First-principles data

At the optPBE-vdW level, AuV (P4/mmm, no. 123) (remark: not the ground state; doubtful) shows a second-order elastic constant C13 of 158.9 GPa, a second-order elastic constant C33 of 218.2 GPa, a second-order elastic constant C44 of 98.85 GPa, a Poisson's ratio (Hill) of 0.356, an isotropic aggregate VP of 4.302 km/s and an aggregate shear-wave velocity VS of 2.033 km/s.
According to BLYP, Mo6WTa5 (Immm, no. 71) has a DOS within ~0.4 eV of EF of 0.609 states/eV per atom.
At the DFT-r2SCAN level, WCd2MgN4 (I-42m, no. 121) shows a calculated E_gap of 1.66 eV.
According to AM05+SOC, trinickel silicide (Fm-3m, no. 225) (same cell size and shape as Mn3Si) has a magnetic moment of 0.00 μB/atom.
According to DFT-HSE06, Al7Sb5As2 (R3m, no. 160) (external pressure of 1.5 GPa) has a calculated smallest direct gap of 1.221 eV.
At the MS-PBEl level, HgPb4O5 (I4/m, no. 87) shows a me* of 0.33 m_0.
According to TM, Pd2ZrMg (Cmmm, no. 65) has a DOS within ~0.2 eV of EF of 0.657 states/eV per atom.
At the DFT-PBEsol level, Al2PtCo3Ir2 (Pmmm, no. 47) (ε_biax = +1% in the (001) plane, all other strains zero) shows a magnetic moment of 0.62 μB/atom.
At the SevenNet-l3i5 (machine-learned potential) level, Tb2Ba3O5Cl2 (I4/mmm, no. 139) (biaxial ε∥ = -1.2%, (110) plane) shows an atomic volume of 20.8 Å³ per atom.
At the DFT (LDA) level, FePt2Ge (Fm-3m) shows an atomic volume of 14.0 Å³ per atom.
According to HSE06+D3(BJ), Sn3S3Se2Te (P3m1) (remark: doubtful: it includes the strain energy of another functional's geometry) has a heat of formation of -0.42 eV per atom.
According to DFT-HSE06, LaPtGeSi (Cmcm) has an atomic volume of 20.2 Å³ per atom.
According to DFT-r2SCAN, Sn8PdAgNi4 (C2/m, no. 12) (biaxial ε∥ = -3%, (001) plane) has an atomic volume of 18.8 Å³ per atom.
According to MS-B86bl, VCo3 (Pm-3m) has a DOS within ~0.2 eV of EF of 0.588 states/eV per atom and a Fermi-surface average of vF of 3.201 10⁵ m/s.
At the DFT-r2SCAN level, uranium trisilicide (Pm-3m, no. 221) (biaxial ε∥ = +0.5%, (001) plane) shows a lowest ω_opt(Γ) (< 0 if imaginary) of 171.8 cm^-1.
At the r2SCAN+rVV10 level, VP2S6 (R3, no. 146) shows a DOS within ~0.2 eV of EF of 0.325 states/eV per atom, a spin polarisation near the Fermi level of 99.95 % and a largest on-site spin moment of 1.396 μ_B.
At the DFT (LDA) level, Sb3Te4 (P63/m, no. 176) (remark: doubtful: it relaxed to a cell whose proportions differ from the given one's by over 8%) shows an atomic volume of 30.7 Å³ per atom.
According to WC, NiCo2PtGe4 (Pm, no. 6) has a DOS within ~0.2 eV of EF of 0.325 states/eV per atom.
At the DFT-PBEsol level, Zn2Rh4TiMg (P4/mmm, no. 123) shows a lowest ω_opt(Γ) (< 0 if imaginary) of 95.40 cm^-1.
According to DFT-PBEsol, Fe2TiScC (P4/mmm, no. 123) has a second-order elastic constant C44 of 24.21 GPa, a Poisson's ratio (Hill) of 0.370, an isotropic aggregate VP of 6.747 km/s, an aggregate shear-wave velocity VS of 3.066 km/s and a θD from the mean sound velocity of 449.2 K.
At the DFT-PBEsol level, CuNb3 (Cmmm, no. 65) (same cell size and shape as V3Cu) shows an aggregate shear-wave velocity VS of 3.454 km/s and a θD from the mean sound velocity of 498.9 K.
According to DFT (LDA), bismuth(III) oxide (R3m, no. 160) has an atomic volume of 18.6 Å³ per atom. Experimentally, Bi2O3 (P-421c) has a volume of 16.91 Å³/atom (diffraction).
According to DFT-PBEsol, HfYNO2 (I212121, no. 24) has a harmonic average of the effective mass of holes over crystal directions of 0.993 m_0.
According to r2SCAN+rVV10, Pb2Sb2S3Po2 (P-3m1, no. 164) has an atomic volume of 28.9 Å³ per atom.